First-principles data

With HSE06, we obtain for the zinc nitride ZnN₆ (space group No. 5) an a-axis length of 11.17 Å, a b lattice parameter of 5.748 Å, a c-axis lattice parameter of 7.231 Å, a D_calc of 2.379 g/cm3, a nearest-neighbor distance averaged over all atoms of 1.281 Å and a cell angle beta (conventional cell) of 116.0 °. With PBEsol, we obtain for PbSb2O6 (space group P-31m) an a-axis length of 5.334 Å, a c-axis lattice parameter of 5.366 Å, a D_calc of 6.866 g/cm3 and a nearest-neighbor distance averaged over all atoms of 2.070 Å. Experiment gives it a = 5.295, c = 5.372 Å (single crystal, single-crystal X-ray diffraction). Calculations on the neptunium chloride NpCl₃ (space group No. 176) with PBEsol yield an a-axis length of 7.291 Å, a c-axis lattice parameter of 4.212 Å, a D_calc of 5.881 g/cm3 and a nearest-neighbor distance averaged over all atoms of 2.856 Å. In experiments on it, a = 7.42, c = 4.282 Å (hexagonal) and the density is 5.56 g/cm³ (hexagonal). With r2SCAN, we obtain for MoRuCo (space group P63/mmc) an a-axis length of 4.154 Å, a c-axis lattice parameter of 5.229 Å, a D_calc of 10.88 g/cm3, a nearest-neighbor distance averaged over all atoms of 2.470 Å, a d_min(Ru–first shell) of 2.614 Å and a distance from Ru to its farthest first-shell neighbor of 2.731 Å. With PBEsol, we obtain for CrZn3 (space group I4/mmm) (no spin) an a-axis length of 3.662 Å, a c-axis lattice parameter of 15.42 Å, a D_calc of 7.970 g/cm3 and a nearest-neighbor distance averaged over all atoms of 2.577 Å. With r²SCAN+D3(BJ), we obtain for C14H4S12 (space group P-1) (at 2 GPa) an a-axis length of 5.953 Å, a b lattice parameter of 6.164 Å, a c-axis lattice parameter of 11.57 Å, a D_calc of 2.266 g/cm3, a nearest-neighbor distance averaged over all atoms of 1.435 Å and a d_min(C–first shell) of 1.082 Å. With r2SCAN, we obtain for the calcium manganese oxide Ca₂MnO₃ (space group No. 71) (uniaxial strain ε = +2.4% along [010]) an a-axis length of 3.282 Å, a b lattice parameter of 4.832 Å, a c-axis lattice parameter of 9.823 Å, a D_calc of 3.904 g/cm3, a nearest-neighbor distance averaged over all atoms of 2.279 Å and a d_min(O–first shell) of 2.249 Å. With PBEsol, we obtain for IrCo2Ni8 (space group C2/m) an a-axis length of 12.68 Å, a b lattice parameter of 3.493 Å, a c-axis lattice parameter of 5.539 Å, a D_calc of 10.93 g/cm3, a nearest-neighbor distance averaged over all atoms of 2.435 Å and a cell angle beta (conventional cell) of 105.0 °.